First-principles data

HSE06 predicts that ZrHfZn4 in F-43m (remark: without LO-TO splitting) has a highest phonon wavenumber at q = 0 (without LO–TO splitting) of 270 cm⁻¹. DD-r2SCANH predicts that GaIn2BP4 in Amm2 has a computed electronic band gap of 0.99 eV. rev-vdW-DF2 predicts that Ba4Se2STe in Pmmm, no. 47 has a computed electronic band gap of 1.72 eV. PBEsol gives TlScF6 in R-3, no. 148 (+3.6% uniaxial strain along [0001]) (remark: without LO-TO splitting) a highest phonon wavenumber at q = 0 (without LO–TO splitting) of 574 cm⁻¹. HISS+SOC predicts that Ga5As4Sb in R3m, no. 160 has a computed E_g^dir of 0.617 eV and a m_h* (harmonic average over directions) of 0.162 mₑ. r2SCAN predicts that CaHfN2 in R-3m has a mean atomic volume of 15.9 Å3/atom. MACE-MPA-0 (machine-learned potential) gives MnCoPtNi in Pmmm, no. 47 an incompressibility of 198 GPa. PBEsol predicts that Sr2CuO2Cl in R-3m, no. 166 has a computed E_g^dir of 2.587 eV. r2SCAN+SOC predicts that MoRu7 in Cmm2, no. 35 has a D(E) averaged from about 0.2 eV below to about 0.2 eV above E_F of 0.782 states/eV per atom. PBEsol+U gives Zn4CdS5 in I-4m2, no. 119 a computed E_g^dir of 1.983 eV. When Zn4CdS5 (alloy, F-43m) is measured, the band gap is 3.25 eV (film, 190 nm, optical absorption). r2SCAN gives Pb4S7O in P1, no. 1 a ΔH_f of -0.45 eV per atom. GFN1-xTB (tight binding) gives B3GaN4 in P3m1 a transverse acoustic velocity v_T in polycrystalline form of 6.573 km/s and a Debye temperature Θ_D from the average sound velocity of 1116 K. PET-OMAD-S (machine-learned potential) predicts that ScAlN2 in P4/nmm has a lowest Γ-point phonon frequency excluding acoustic modes (imaginary reported as negative) of 166.1 cm⁻¹. PBEsol predicts that Y2Hf2RuIr3 in I4mm, no. 107 has a longitudinal wave velocity of the polycrystalline aggregate of 4.233 km/s, a transverse acoustic velocity v_T in polycrystalline form of 2.075 km/s and a Debye temperature Θ_D from the average sound velocity of 264.0 K. r2SCAN gives La3SbBiAs in C2/c a lowest Γ-point phonon frequency excluding acoustic modes (imaginary reported as negative) of 65.47 cm⁻¹. r2SCAN predicts that CsRb5Au2C8N8 in P1, no. 1 has a mean atomic volume of 22.8 Å3/atom.